With GLLB-SC, we obtain for vacancy-ordered double perovskite potassium bromoplatinate (remark: doubtful) a reciprocal of the direction-averaged inverse hole effective mass of 1.368 m_e.

Calculations on monoclinic In5P3As2 [Cm, #8] (uniaxially strained by -1.5% along [001]) with r2SCAN yield a longest As bond length in the first coordination shell of 2.630 Å and an average transverse strain of 0.350 %.

Calculations on diamond-cubic Ge [Fd-3m] with WC yield a shear modulus (VRH average) of 46.12 GPa, a Hill Young's modulus E_H of 112.9 GPa, a second-order elastic constant C11 of 114.0 GPa, a second-order elastic constant C12 of 45.15 GPa, a second-order elastic constant C44 of 56.06 GPa and a Voigt-Reuss-Hill Poisson ratio ν_VRH of 0.224. Experiment gives Ge (Fd-3m) a shear modulus of 56.46 GPa, a Young's modulus of 132 GPa, a C11 of 128.9 GPa (cubic, single crystal), a C12 of 47.9 GPa (single crystal, 293 K, ultrasonic), a C44 of 66.7 GPa (diamond, 298 K) and a Poisson's ratio of 0.207 (isotropic average of measured elastic constants).

With GFN1-xTB (tight binding), we obtain for bcc niobium metal (biaxially strained by +1% in the (001) plane) an E_strain of 1.789 meV/atom and a ⟨σ_∥⟩ (tension positive) of 1.319 GPa.

Calculations on orthorhombic Fe2PtB2 [Cmcm, #63] with PBE yield a theoretical gap between occupied and unoccupied bands at the sampled k-points (may overestimate the band gap, reported as 0 below 0.1 eV) of 0.00 eV.

With PBE, we obtain for tetragonal ZrNb2N3 [I4/mmm, #139] (using the TiNb2N3 cell parameters) an avg. NN distance r_NN of 2.146 Å and a mean Zr-site bond distance (CN = 6) of 2.181 Å.

Calculations on rock-salt scandium monophosphide with PBE yield a DOS within ~0.2 eV of E_F of 0.128 states/eV per atom, a shear modulus (VRH average) of 64.02 GPa, a Hill Young's modulus E_H of 157.6 GPa, a second-order elastic constant C11 of 219.4 GPa, a second-order elastic constant C12 of 36.75 GPa and a second-order elastic constant C44 of 50.31 GPa.

Calculations on tetragonal tellurium [P4/mmm, #123] with PBE+D3(BJ) yield a density of 6.764 g/cm³, an avg. NN distance r_NN of 3.136 Å, a lattice constant a of 3.160 Å, a lattice constant c of 3.136 Å and a closest interatomic contact involving tellurium of 3.136 Å. Experiment gives Te (hcp) a density of 6240 kg/m³, or 6.24 g/cm³.

Calculations on trigonal Ge2SbAsTe5 [P3m1, #156] with LDA yield a theoretical energy gap of 0.00 eV.

Calculations on Ni2ZnPb [Fm-3m] with PET-OMat-S (machine-learned potential) yield a wavenumber of the lowest-lying optical phonon at the Brillouin zone centre (negative if imaginary) of 106.7 cm⁻¹.

With HSE06@PBE, we obtain for rhombohedral MgZnSe2 [R-3m, #166] (pressure: 0.5 GPa) (remark: doubtful: the step to a band edge, which was taken from another method's bands, may not hold here) a theoretical minimum direct band gap of 1.467 eV.

Calculations on trigonal CdMgSSe [P3m1, #156] (biaxially strained by +1.5% in the (0001) plane) with GW (G₀W₀@PBE) yield a theoretical energy gap of 2.63 eV.